Computed values

| formula | space group | case | lab value | functional | volume [Å³/atom] |
|---|---|---|---|---|---|
| cubic InSc3N4 | P-43m, no. 215 | biaxial ε∥ = +0.5%, (111) plane | - | PBE | 15.1 |
| trigonal TiO2 | P3_121, no. 152 | - | TiO2 (P42/mnm): volume = 10.41 Å³/atom (diffraction) | PBEsol | 19.7 |
| orthorhombic MnTaB2 | Amm2, no. 38 | - | - | PBEsol | 9.7 |
| chalcopyrite AlAgSe2 | - | biaxial ε∥ = +3%, (110) plane | unstrained AlAgSe2 (I-42d): volume = 23.83 Å³/atom (diffraction) | PBE | 26.1 |
| monoclinic CdAg2SiSe4 | C2, no. 5 | - | - | PBE | 27.3 |
| orthorhombic NbZrP | Pnma, no. 62 | biaxial ε∥ = +1.2%, (001) plane | unstrained NbZrP (Pnma): volume = 17.08 Å³/atom (diffraction) | PBEsol | 16.9 |
| MgPb2TeO6 | Fm-3m | - | volume = 12.79 Å³/atom (diffraction) | r2SCAN | 12.7 |
| hexagonal Nb2PbBa3O9 | P6_3/mmc, no. 194 | biaxial ε∥ = +0.5%, (0001) plane | - | PBEsol | 16.6 |